{"compound": "Sr2LaFe3O9", "space_group": "P-3m1", "method": "SOGGA", "net magnetic moment μ [μB per atom]": 0.64}
{"compound": "ordered Cd0.125Zn0.875S0.625Se0.375", "space_group": "P3m1", "method": "HSE06", "theoretical lowest direct bandgap [eV]": 2.416}
{"compound": "Ge5Si", "space_group": "P3m1", "system": "-0.8% axial strain in the [0001] direction", "method": "r²SCAN", "theoretical energy gap [eV]": 0.53}
{"compound": "K2AcLaS4", "space_group": "P2/m", "method": "HSE06", "theoretical lowest direct bandgap [eV]": 3.657, "directionally averaged hole effective mass (harmonic mean) [m_0]": 0.764}
{"compound": "CdMnSe2", "space_group": "Pmm2", "method": "r²SCAN+rVV10", "remark": "not the ground state", "V/N [Å3/atom]": 26.8}
{"compound": "HgHfPd", "space_group": "P4/nmm", "method": "PBEsol", "lowest optical phonon frequency at Γ (imaginary shown as negative) [cm-1]": 56.08}
{"compound": "YNbO4", "space_group": "P2/c", "system": "-1.2% axial strain in the [100] direction", "method": "HSE06+BSE", "exciton binding energy (lowest direct state) [eV]": 1.062, "lowest bright exciton energy [eV]": 4.887, "589 nm refractive index with excitonic contributions included": 2.231}
{"compound": "BaCaMg", "space_group": "I4mm", "method": "PBEsol", "V/N [Å3/atom]": 39.6}
{"compound": "RhIn2", "space_group": "P4/mmm", "method": "r²SCAN", "V/N [Å3/atom]": 21.2}
{"compound": "MgZn3Te4", "space_group": "Amm2", "method": "PBEsol", "remark": "without LO-TO splitting", "highest Γ-point phonon frequency [cm-1]": 281}
{"compound": "RuCuAl", "space_group": "P4/nmm", "method": "SevenNet-0 (machine-learned potential)", "elastic tensor component C44 [GPa]": 66.19, "Poisson's ratio (Voigt–Reuss–Hill average)": 0.375, "polycrystalline P-wave velocity [km/s]": 5.551, "transverse acoustic velocity vT in polycrystalline form [km/s]": 2.486, "Debye temperature from elastic wave velocities [K]": 353.4}
{"compound": "B20 NiSi", "system": "+1.2% axial strain in the [111] direction", "method": "PBEsol", "V/N [Å3/atom]": 11.2, "experimental value": "unstrained NiSi (Pnma): volume = 12.09 Å³/atom (diffraction)"}
{"compound": "CdGe2As2", "space_group": "R-3m", "method": "HSE06", "electronic density of states near the Fermi level (within about 0.2 eV) [states/eV per atom]": 0.233}
{"compound": "VO2At", "space_group": "Cmcm", "method": "r²SCAN+D3(BJ)", "ΔHf [eV/atom]": -2.00}
{"compound": "In4N2S2Se", "space_group": "C2/m", "method": "PBEsol", "V/N [Å3/atom]": 19.8}
{"compound": "K3RbBeAs2", "space_group": "R3m", "method": "PBEsol", "remark": "doubtful", "directionally averaged hole effective mass (harmonic mean) [m_0]": 2.348}
{"compound": "LaCuO2", "space_group": "P6_3/mmc", "system": "biaxially strained by +1% in the (0001) plane", "method": "PBEsol", "V/N [Å3/atom]": 17.9, "experimental value": "unstrained LaCuO2 (R-3m): volume = 18.10 Å³/atom (diffraction)"}
{"compound": "Pd2AuSn2", "space_group": "C2/m", "method": "rev-vdW-DF2", "electronic density of states near the Fermi level (within about 0.4 eV) [states/eV per atom]": 0.307}
{"compound": "Ca2PCl", "space_group": "R-3m", "method": "PET-OMat-S (machine-learned potential)", "bulk modulus [GPa]": 34}
{"compound": "Rh3Ag2Sb", "space_group": "P-3m1", "system": "biaxially strained by -1.2% in the (0001) plane", "method": "PBEsol", "lowest optical phonon frequency at Γ (imaginary shown as negative) [cm-1]": 85.91}
{"compound": "ordered Mg0.2Zn0.8Se", "space_group": "I-4m2", "method": "PBEsol", "V/N [Å3/atom]": 23.1}
{"compound": "Zr3Ti3Ge2P", "space_group": "P-62m", "method": "PBEsol", "electronic density of states near the Fermi level (within about 0.2 eV) [states/eV per atom]": 0.363, "GH [GPa]": 92.43, "aggregate Young's modulus Y (VRH) [GPa]": 230.0, "elastic tensor component C11 [GPa]": 272.9, "elastic tensor component C12 [GPa]": 80.41, "elastic tensor component C13 [GPa]": 106.9}
{"compound": "Ga2BiSbO8", "space_group": "Cmmm", "method": "SevenNet-0 (machine-learned potential)", "GH [GPa]": 71.32, "aggregate Young's modulus Y (VRH) [GPa]": 184.6, "Poisson's ratio (Voigt–Reuss–Hill average)": 0.294, "polycrystalline P-wave velocity [km/s]": 5.908, "transverse acoustic velocity vT in polycrystalline form [km/s]": 3.188, "Debye temperature from elastic wave velocities [K]": 465.4}
{"compound": "Ac4N2O2BrCl", "space_group": "C222", "method": "PBEsol", "highest zone-center phonon frequency of the computed cell [cm-1]": 570.8}